First-principles data

Tc3Co (#59); r²SCAN; formation energy: 0.01 eV per atom
Cs2ThCl4F2 (#12), neutral vacant thorium site (VTh), under thorium-rich conditions; r2SCAN+rVV10; formation energy: 14.91 eV
rocksalt YbO; r2SCAN (on a learned potential's structures, which DFT didn't relax again where its forces were small, with any size correction from that potential's own relaxations); migration barrier for O by vacancies along the easiest path: 2.74 eV
AuI (P3221); r²SCAN; volume: 36.5 Å³ per atom [experiment: AuI (P42/ncm): volume 32.48 Å³/atom (diffraction)]
MgSiSb2 (I-42d); r2SCAN+rVV10; formation energy: -0.10 eV per atom
Al2HfO5 (Pbam); r²SCAN; formation energy: -3.42 eV per atom
KTaW3O12 (#148); HSE06; volume: 16.1 Å³ per atom
LaWB4 (#55); r2SCAN+rVV10; shear modulus: 181 GPa; Young's modulus: 420 GPa
La2AlRuO6 (#14); r²SCAN; volume: 11.7 Å³ per atom
Zr4NiGe (111) surface (#97), spin polarisation off; GGA-PBEsol; surface energy: 1.99 J/m²
ThNi3 (100) surface (#51), spin polarisation off; r2SCAN+rVV10; work function: 3.49 eV
FeAl4 (C2/c); r²SCAN; formation energy: -0.08 eV per atom